V3Ru2Ga2 (R-3m), (10-11) surface, 10.7 Å film; PET-OMAD-S (machine-learned potential); E_surf: 2.72 J/m²
V2RhC (P63/mmc), neutral Rh-on-V antisite, 32-atom cell; PBEsol; density of electronic states g(E) within roughly 0.4 eV on either side of the Fermi level: 0.720 states/eV per atom
Au5Zn4Ge (P4/mmm); PBEsol; density of electronic states g(E) within roughly 0.2 eV on either side of the Fermi level: 0.238 states/eV per atom
ScIn3S6 (P21/m), neutral In vacancy (site 2 of 3), 40-atom cell, from the pure elements; HSE06 (remark: doubtful: it includes the strain energy of another functional's geometry); ΔEf: 3.35 eV
indium gallium nitride In6GaN7 (R-3); HISS; computed largest spacing between adjacent energy levels near the Fermi level: 2.190 eV; computed energy gap between occupied and unoccupied states: 2.190 eV
intermetallic PtAu (Cmmm), (100) facet, film 6.9 angstroms in thickness; EV93; vacuum work function: 4.23 eV
PbSn4S5 (I4), (100) surface, 4.6 Å film; r2SCAN+SOC (remark: doubtful: it includes the strain energy of another functional's geometry); E_surf: 0.22 J/m²
Mg2Pb3S3Se2 (R3m); HISS+SOC; computed smallest direct gap: 1.151 eV; hole conductivity effective mass (directional harmonic mean): 0.217 m_e
CsHO7S2 (P-1), (010) facet, film 7.6 angstroms in thickness; PBEsol; E_surf: 0.07 J/m²
CaClSTl (R3m), 2D form, 1 monolayer; rev-vdW-DF2; cleavage energy: 0.32 J/m²
ordered K0.5Na0.5C (Pnma); N12-SX; computed smallest direct gap: 5.666 eV
Hf2S3Se3Sn (P3m1), neutral Se-on-S antisite defect (site 1 of 3), supercell size: 63 atoms; HSE06+D3(BJ); computed largest spacing between adjacent energy levels near the Fermi level: 0.925 eV; computed energy gap between occupied and unoccupied states: 0.925 eV
zirconium titanium oxide Zr6Ti12O (R-3m); PBEsol (remark: without LO-TO splitting); top zone-centre optical mode: 500 cm⁻¹
Ge2S3Sb4Te5 (Cm), Cu atom occupying a Ge lattice site (site 2 of 2), 1 out of 6; rVV10; substitution energy E_sub: 0.83 eV
intermetallic Cr4Ga (I4/m); SevenNet-l3i5 (machine-learned potential); V/N: 12.3 Å3/atom
beta-Lu2O7Si2, Ir atom occupying a Lu lattice site, 1 out of 6; HSE06; computed largest spacing between adjacent energy levels near the Fermi level: 4.401 eV; computed energy gap between occupied and unoccupied states: 4.401 eV [experimental value: undoped Lu2O7Si2 (C2/m): optical gap = 7.15 eV (10 K, exciton peak in synchrotron VUV luminescence excitation)]